First-principles data

Compound & Symmetry & System & Method & Calculated lowest direct band-gap energy E_dir [eV] & measured \\
\hline
tetragonal Al2P3Tl & I-4m2 & - & HSE03 & 1.588 & - \\
Ga3PAsSb & Cm & - & HSEsol & 0.862 & - \\
monoclinic ordered Hf0.75Zr0.25Se2 & P2/m & +1.5% isotropic strain within the (100) plane & HSE06@PBE & 1.177 & - \\
AgBiO2 & Pmc21 & +1% biaxial strain in the (001) plane & HSE06@PBE & 1.739 & - \\
trigonal ordered In0.25Sc0.25Al0.5N & P3m1 & +2% (10-10) biaxial strain, out-of-plane dimension fixed & HSE06 & 2.468 & - \\
monoclinic BiO3Sc & Cc & - & HSE06 & 3.974 & - \\
ZnO & F-43m & -3% biaxial strain in the (110) plane & PBE0@PBE & 3.156 & unstrained ZnO (zinc blende, F-43m): band gap = 3.27 eV \\
SrTiO3 & Amm2 & +1.6% uniaxial strain along [100], other dimensions held & GW (G0W0@PBE) & 3.782 & unstrained SrTiO3 (perovskite, Pm-3m): smallest direct gap = 3.75 eV (ellipsometry) \\
GeSiO4 & I-4 & - & PBE0@PBE & 7.355 & - \\
hexagonal O2Si & P6422 & - & GW (G0W0@PBE) & 8.791 & O2Si (P42/mnm): optical gap = 8.75 eV (single crystal, 290 K, optical absorption threshold) \\
cubic BAs & F-43m & -1.6% biaxial strain in the (001) plane & GW (G0W0@PBE) & 4.026 & unstrained BAs (F-43m): smallest direct gap = 4.12 eV (298 K, ellipsometry) \\
O3-CoNaO2 & - & under 10 GPa pressure & GW (G0W0@PBE) & 1.998 & - \\
orthorhombic BaO3Ti & Amm2 & +3% strain applied along the [010] axis & HSEsol & 4.638 & unstrained BaO3Ti (tetragonal, P4mm): smallest direct gap = 3.13 eV (single crystal, 298 K, from k^2 extrapolation, optical absorption edge) \\
rhombohedral S4Se3Zn7 & R3m & R3m configuration, 43% heteroatomic pairs & mBJ & 2.913 & - \\
CuPt-ordered Ga0.5In0.5As & R3m & - & r2SCAN0 & 1.046 & Ga0.5In0.5As (alloy, F-43m): band gap = 0.72 eV (polycrystal, 300 K, direct, n = 5e16 to 2.5e18 cm-3, photoconductivity) \\
Hf3ZrO8 & P-4m2 & +2.4% biaxial strain in the (001) plane & GW (G0W0@PBE) & 5.553 & - \\
trigonal AlGaNP & P3m1 & +2% isotropic strain within the (0001) plane & HSE06 & 0.270 & - \\
TiO2 & P42/nmc & at 4 GPa & HSE06 & 4.027 & TiO2 (anatase, I41/amd) at ambient pressure: smallest direct gap = 3.5 eV \\
tetragonal ordered Hf0.5Zr0.5O2 & I-4m2 & applied [110]–[001] shear of +4.5% & HSE06+D3(BJ)-ATM & 5.949 & - \\
orthorhombic AuClINa & Pmm2 & keeping the CuAuClI lattice & LDA & 0.248 & - \\
trigonal As2Ga3P & P3m1 & - & GW (G0W0@LDA) & 1.239 & - \\
hexagonal SZn & P63/mmc & keeping the NiS lattice & HSE03 & 3.712 & unstrained SZn (β, F-43m): band gap = 3.66 eV \\
GeSi3O8 & P3m1 & - & r2SCAN & 5.478 & - \\
monoclinic AlGaInN3 & Cc & -0.8% strain applied along the [010] axis & PBE0 & 3.418 & - \\